- Ba2 O6 Pb1 Zr1 (No. 123): GGA-PBEsol mean electron mass 0.29 electron masses
- Ga3PAs2 (Imm2): GFN1-xTB (tight binding) bulk modulus 61 GPa
- WC-type vanadium carbide, +2% equibiaxial strain in (0001), other strain components zero: GGA-PBEsol mean distance to the nearest neighbour 2.119 Å, shortest distance from C to its first shell of neighbours 2.119 Å, longest distance from C to its first shell of neighbours 2.119 Å
- cubic strontium titanate (No. 221): PET-MAD-S 1.6 (machine-learned potential) lowest optical phonon at the zone centre (negative if imaginary) -67.42 cm⁻¹
- Hg5S3Se2 (I-4m2): GGA-PBEsol energy of formation -0.18 eV per atom
- zinc metagermanate (No. 12): GGA-PBE shear modulus (Hill average) 51.09 GPa, Young's modulus (Hill average) 136.7 GPa, Poisson's ratio (Hill average) 0.337, longitudinal speed of sound in a polycrystal 6.076 km/s, transverse speed of sound in a polycrystal 3.010 km/s
- ordered Zr0.8Hf0.2O2 (No. 166): GGA-PBEsol hole mass (harmonic mean over directions) 0.708 m_e
- As1 Ca1 Cd1 I1 (No. 25): MS2 theoretical smallest direct gap 1.539 eV
- TiSi5C6 (P3m1): GGA-PBE theoretical band gap 0.91 eV
- As1 Mn1 Na1 O4 (No. 62): PBE+U net moment 0.00 μB per atom
- MnMoN2 (P63/mmc): r²SCAN net moment 0.66 μB per atom
- I1 O4 Rb1 (No. 216), external pressure of 3 GPa: GGA-PBE volume 21.8 Å³ per atom [observed: I1 O4 Rb1 (I41/a) at ambient pressure: volume = 19.04 Å³/atom (diffraction)]